Computed values

With Boltzmann equation in r2SCAN, with Nb's mass set to 180.9, we obtain for BiTaNb2S6 (space group P6322) (temperature: 300, mass of: Nb, mass: 180.9) an orientation-averaged phonon thermal conductivity at 300 K from the Boltzmann transport equation using r²SCAN and a modified mass for one element of 7.57 W/(m K), a maximum directional κL at 300 K from the r2SCAN phonon Boltzmann transport equation with one element's mass modified of 9.90 W/(m K), a minimum over directions of the lattice thermal conductivity κl at 300 K from r2SCAN Boltzmann transport with mass substitution on one element of 2.90 W/(m K), a lattice thermal conductivity anisotropy κ_max/κ_min at 300 K with one element's mass changed (BTE, r2SCAN) of 3.41, an orientationally averaged lattice thermal conductivity κl at 300 K with monoisotopic elements and mass substitution on one species (Peierls–Boltzmann equation, r2SCAN) of 7.61 W/(m K) and a r²SCAN BTE mode-averaged phonon linewidth normalized by frequency at 300 K with mass substitution on one element of 0.60 %.

Calculations on cubic V2TiSc (space group Fm-3m, no. 225) with GGA-PBEsol yield a cell volume per atom of 16.7 A^3/atom.

Calculations on La2YGa2Al3O12 (space group I41/acd) with r2SCAN meta-GGA yield a net magnetization of 0.00 μ_B/atom.

With r2SCAN with the coupling to phonons, we obtain for trigonal Ti4P3S (space group P-3m1, no. 164) (spin-orbit: if heavy) a linear specific heat coefficient γel (r2SCAN, incl. any SOC correction) of 9.97 mJ/(mol K²).

With r2SCAN+rVV10, we obtain for a (021)-oriented surface of monoclinic Rb3AsTe3 (space group C2/c, no. 15) a surface formation energy of 0.31 J m⁻².

Calculations on orthorhombic ZnCsP (space group Cmce, no. 64) (temperature: 300) with r2SCAN+rVV10 yield a κph ∥ c (300 K, BTE, r2SCAN) of 1.77 W/(m K).

Calculations on CuBe22BSe24 (space group P-42m) with HSE06 hybrid DFT yield a cell volume per atom of 17.1 A^3/atom.

With r2SCAN meta-GGA, we obtain for rhombohedral silver bismuth telluride (AgBiTe2) (space group R3m, no. 160) a formation enthalpy of -0.17 eV atom⁻¹.

Calculations on CaTiSiF2 (space group P3m1) with HSE06 hybrid DFT yield a calculated lowest direct bandgap of 1.47 eV.

Calculations on monoclinic Ca5Si2N6 (space group C2/m, no. 12) with r2SCAN meta-GGA yield a density of 3.08 g/cm3, a decomposition energy (negative if stable) of -30 meV/atom and an atomisation energy per atom of 5.08 eV atom⁻¹.

Calculations on orthorhombic ordered Ga0.5Al0.5I2 (space group P212121, no. 19) with r2SCAN meta-GGA yield a cell volume per atom of 43.9 A^3/atom.

With r2SCAN+rVV10, we obtain for orthorhombic TaNaK2Se2S2 (space group Fmm2, no. 42) a cell volume per atom of 27.7 A^3/atom.

Calculations on a (0001)-oriented surface of rhombohedral RhPt3NaCs2Te6 (space group R-3m, no. 166) with r2SCAN+rVV10 (remark: may be polar) yield a surface formation energy of 0.38 J m⁻².

Calculations on rhombohedral V3N2 (space group R-3c, no. 167) with r2SCAN meta-GGA yield a density of 6.18 g/cm3, a decomposition energy (negative if stable) of 47 meV/atom, an atomisation energy per atom of 5.87 eV atom⁻¹ and a DOS at EF of 0.70 per eV per atom.

With r2SCAN+U, we obtain for O3-NaCoO2 (space group R-3m) (temperature: 300, grain: 20) a c-axis lattice thermal conductivity at 300 K from the Boltzmann transport equation with r2SCAN+U of 16.12 W/(m K). Experimentally, NaCoO2 (R-3m) has a thermal conductivity of 37 W/(m K) (in the basal plane, 300 K).

With PET-MAD, by classical dynamics, we obtain for monoclinic Cd2YBaLi2NaSb4 (space group P21/m, no. 11) (element: Li, temperature: 600, vacancies: 2) a log10 of the Li tracer diffusion coefficient (or its upper bound) at 600 K with 2% Li vacancies, from MD with a universal interatomic potential of -6.26 cm²/s and a log₁₀ σ_Li (ionic, 600 K, 2% of Li sites vacant, universal-potential MD, value or upper limit) of -1.82 S/cm.